[PW91] rhombohedral Bi (R-3m, No. 166), at 6 GPa (remark: doubtful): density of electronic states g(E) within roughly 0.2 eV on either side of the Fermi level = 0.070 states/eV per atom, Drude plasma energy ħω_p averaged over directions = 3.381 eV, free-carrier plasma energy in the ab plane = 3.833 eV, directionally averaged resistivity–mean free path product = 45.88 10⁻¹⁶ Ω m², basal-plane ρλ = 36.80 10⁻¹⁶ Ω m², out-of-plane (c-axis) ρλ product = 90.57 10⁻¹⁶ Ω m²
[Tersoff (force field)] 4H-SiC (P63mc), started as P63mc (form 1): cell volume per atom = 10 Å³/atom [observed: SiC (R3m): volume 10.36 Å³/atom (diffraction)]